crystal  space group  case  experimental value  functional  remark  result
hexagonal ReOsB3  P63mc  isolated Cu impurity  -  DFT (r2SCAN)  -  Cu solution enthalpy 2.62 eV; Cu solution enthalpy at saturation 2.62 eV; V(cell with one Cu solute) − V(pristine cell) -0.7 Å³; enthalpy of solution at saturation relative to that from the pure element 0.00 eV
monoclinic SnIr2Te2S  P21/c  -  -  hybrid DFT (HSE06)  -  theoretical electronic band gap 1.28 eV
TiTaFeCoAs2  P21/m  (100) surface  -  DFT (r2SCAN)  -  E_surf 1.46 J/m^2
orthorhombic strontium manganite  C2221  -  ordered moment = 2.27 μB (4-layer polytype, for Mn, neutron powder diffraction)  hybrid DFT (HSE06)  -  largest local moment 2.53 Bohr magnetons; magnetisation μ_0M 0.00 T; lowest energy among non-FM spin configurations, referenced to FM -67 meV per magnetic atom
tetragonal ZnAl6As4Se4  P-421m  -  -  r2SCAN+rVV10  -  modulus of rigidity (G) 35 GPa; Young's modulus of elasticity 88 GPa
Na8Mg9Al6SiP16  P1  -  -  the study of doping limits (r2SCAN, against HSE06's band edges)  -  upper limit of the Fermi level under n-type doping, measured down from the CBM 0.89 eV; p-type doping limit relative to the valence band maximum 0.86 eV; doping limit (lesser of n-type and p-type) 0.86 eV
hexagonal Y8Rh3Pd21  P-6m2  -  -  DFT (r2SCAN)  -  cell volume per atom 17.1 Å3/atom
rhombohedral Mg13Al2O16(10-17)  R-3m  -  -  DFT (r2SCAN)  -  E_surf 1.81 J/m^2
triclinic NiGa16Sn7O40  P1  -  -  r2SCANh  -  density 5.87 g/cm^3
monoclinic FeNiSi2  P21  -  -  DFT (r2SCAN)  -  modulus of rigidity (G) 127 GPa; Young's modulus of elasticity 314 GPa
hexagonal LaPtP(0001)  P-6m2  -  -  DFT (r2SCAN)  -  work function 2.00 eV
Ba2Pt3O8  C2/m  -  -  hybrid DFT (HSE06)  -  theoretical min. direct gap 2.60 eV
hexagonal Sc2Co3Ga(10-13)  P63/mmc  -  -  DFT (r2SCAN)  -  E_surf 1.94 J/m^2
Bi2CdO4  P21/c  -  -  r2SCAN+rVV10  -  modulus of rigidity (G) 18 GPa; Young's modulus of elasticity 46 GPa
hexagonal YInTe2(0001)  P63/mmc  -  -  r2SCAN+rVV10  -  valence band maximum below the vacuum level 4.06 eV
orthorhombic Ba3PbO  Imma  -  -  RPBE  -  adsorption energy of atomic nitrogen at the GGA-RPBE level 0.42 eV
orthorhombic CePt4Ga  Cmmm  -  -  DFT (r2SCAN)  the magnetic order is undecided  largest local moment 0.88 Bohr magnetons; magnetisation μ_0M 0.10 T; magnitude of the spin polarisation P at the Fermi energy 50 %
orthorhombic Mg2ZnS3  Cmc21  -  -  hybrid DFT (HSE06)  -  theoretical min. direct gap 4.19 eV
Fe3NiP3  Pnma  -  -  DFT (r2SCAN)  -  largest local moment 1.70 Bohr magnetons; magnetisation μ_0M 0.00 T; magnitude of the spin polarisation P at the Fermi energy 0.00 %; lowest energy among non-FM spin configurations, referenced to FM -62 meV per magnetic atom
orthorhombic TiTa2Fe2CoAs3(112)  Imm2  no spin  -  DFT (r2SCAN)  may be polar  E_surf 2.48 J/m^2
Be2SnSiSbAs3  P2221  -  -  r2SCAN+rVV10  -  magnetization M 0.00 μ_B/atom
zinc-blende Ge0.5Si0.5(110)  -  slab: large  -  the study of adsorption in HSE06+D4 (starting from r2SCAN's structures)  -  adsorption energy E_ads of CO calculated using HSE06 with the D4 dispersion correction -1.00 eV
tetragonal Li3CuS2  I-42d  nickel atom occupying a copper lattice site (NiCu)  -  r2SCAN, against HSE06's band edges  -  donor energy level below the bottom of the conduction band 2.38 eV; acceptor transition level relative to the valence band maximum 2.39 eV; min(E_T − E_V, E_C − E_T) for the deepest defect level 0.96 eV; acceptor-related photoluminescence band maximum ħω_max 2.09 eV; classical energy barrier to non-radiative capture at the defect 3.78 eV
trigonal CsPd15S2  P-3  -  -  RPBE  on (0001)  DFT-RPBE potential of zero charge (pzc) -1.89 V; double-layer capacitance (RPBE) 10.4 μF/cm²
rutile (titanium dioxide)  -  -  -  r2SCAN+rVV10  -  magnetization M 0.00 μ_B/atom
Cs2K2Ge2Ta2Si2O15  C2  -  -  DFT (r2SCAN)  -  density 4.62 g/cm^3; cohesive energy of the solid 5.72 eV per atom
triclinic Al2Ge5O13  P-1  -  -  r2SCAN+rVV10  -  density 5.68 g/cm^3; E_compound − E_competing phases 15 meV per atom; cohesive energy of the solid 5.50 eV per atom
rhombohedral Ba2Zr7O16  R-3  helium interstitial (He_i)  -  DFT (r2SCAN)  -  ΔM_tot of the cell on adding one He atom 0.00 Bohr magnetons
BiSbO3  Pna21  -  -  hybrid DFT (HSE06)  -  theoretical electronic band gap 3.42 eV
orthorhombic SbIF2  Pmn21  -  -  hybrid DFT (HSE06)  -  theoretical electronic band gap 2.81 eV
Mg5Pd2Pt4Hg  P4/mmm  -  -  DFT (r2SCAN)  -  E_f -0.78 eV per atom
triclinic AgGa6Br6Cl5  P1  -  -  rev-vdW-DF2  -  magnetization M 0.00 μ_B/atom